Calculated properties

SevenNet-0 (machine-learned potential) predicts that Hf2ZnMgO6 (space group R3, rhombohedral) (remark: without LO-TO splitting) has a highest phonon wavenumber at q = 0 (without LO–TO splitting) of 634 cm^-1.

SevenNet-0 (machine-learned potential) gives Zn2Cd2S3Se (space group P3m1, trigonal) (remark: without LO-TO splitting) a highest phonon wavenumber at q = 0 (without LO–TO splitting) of 299 cm^-1.

SevenNet-0+D3(BJ) (machine-learned potential) predicts that stannite-type HgCu2GeS4 (under biaxial strain of +1.5% in the (001) plane) (remark: without LO-TO splitting) has a highest phonon wavenumber at q = 0 (without LO–TO splitting) of 348 cm^-1.

DFT-PBE predicts that AlCuTe2 (space group R-3m, rhombohedral) (remark: without LO-TO splitting) has a highest phonon wavenumber at q = 0 (without LO–TO splitting) of 254 cm^-1.

DFT-PBE gives vacancy-ordered double perovskite PtK2Br6 (lattice parameters set to K2PtCl6 values) (remark: without LO-TO splitting) a highest phonon wavenumber at q = 0 (without LO–TO splitting) of 242 cm^-1. As measured, unstrained PtK2Br6 (cubic, Fm-3m) has a highest zone-centre phonon of 251 cm⁻¹ (powder, infrared and INS).

DFT-PBE predicts that HgF2 (space group Fm-3m, cubic) (remark: without LO-TO splitting) has a highest phonon wavenumber at q = 0 (without LO–TO splitting) of 217 cm^-1.

DFT-PBE predicts that ScGa2N3 (space group P63mc, hexagonal) (remark: without LO-TO splitting) has a highest phonon wavenumber at q = 0 (without LO–TO splitting) of 692 cm^-1.

DFT-PBE predicts that TiN (remark: without LO-TO splitting) has a highest phonon wavenumber at q = 0 (without LO–TO splitting) of 508 cm^-1.